First-principles data

HSE06 run on Li-La-Au-Zn compound LiLaAu2Zn2 in C2/m finished: density of states within about 0.4 eV of the Fermi energy = 0.440 states/eV per atom
HSE06 run on ordered Zr0.875Ti0.125N in P4/mmm finished: density of states within about 0.4 eV of the Fermi energy = 0.290 states/eV per atom
r2SCAN run on Ca-Fe-Al compound CaFe4Al8 in I4/mmm finished: density of states within about 0.4 eV of the Fermi energy = 0.450 states/eV per atom, electron spin polarization in an energy window around EF = -37.10 %, maximum site-projected spin moment = 2.138 Bohr magnetons; vs measured: ordered moment 0.714 μB (for Fe, 4 K, neutron powder diffraction)
HSE06 run on niobium tungsten vanadium carbide Nb3WVC5 in R3m finished: density of states within about 0.4 eV of the Fermi energy = 0.387 states/eV per atom
r2SCAN-L run on La2Ag2O5 in C2/m finished: density of states within about 0.4 eV of the Fermi energy = 0.222 states/eV per atom
PBEsol run on CaCu2Al in R-3m finished: density of states within about 0.4 eV of the Fermi energy = 0.438 states/eV per atom
PBEsol run on Ti-W-Co compound Ti3WCo2 in P4/mmm finished: density of states within about 0.4 eV of the Fermi energy = 0.943 states/eV per atom
r2SCAN+SOC run on molybdenum palladium germanide MoPd2Ge3 in Pmc2_1 finished: density of states within about 0.4 eV of the Fermi energy = 0.293 states/eV per atom
r2SCAN run on Cr3Cu2AsS8 in R-3m, neutral As on the Cr site, 28-atom supercell finished: density of states within about 0.4 eV of the Fermi energy = 0.260 states/eV per atom, electron spin polarization in an energy window around EF = 8.79 %, total spin moment ms of the cell = 12.61 Bohr magnetons, maximum site-projected spin moment = 2.788 Bohr magnetons
HSE06 run on CaZn2Al2 in P4/nmm, Sn substituting for Zn (5-fold site), 5% Sn finished: density of states within about 0.4 eV of the Fermi energy = 0.290 states/eV per atom
WC run on CuBaSO in Pmmm finished: density of states within about 0.4 eV of the Fermi energy = 0.435 states/eV per atom
PBEsol run on Sr-Al compound SrAl in Cmcm finished: density of states within about 0.4 eV of the Fermi energy = 0.748 states/eV per atom